BLYP predicts that wurtzite indium phosphide (P63mc) (remark: doubtful: the gap is so narrow that the bands may be crossed or inverted) has a calculated bandgap energy of 0.07 eV. In experiments on InP (P63mc), the band gap is 1.42 eV (nanostructure, 300 K, photoluminescence). DFT (PBE) gives Rb3Na2Br5 (I4/mmm) a calculated bandgap energy of 3.80 eV. DFT (PBEsol) predicts that Ga2AlAs3 (Imm2) (+1.6% uniaxial strain along [010]) has a calculated bandgap energy of 0.50 eV. hybrid DFT (HSE06) gives BaO (P4/nmm) a calculated bandgap energy of 4.16 eV. Experiment gives BaO (rocksalt, Fm-3m) a band gap of 4.0 eV.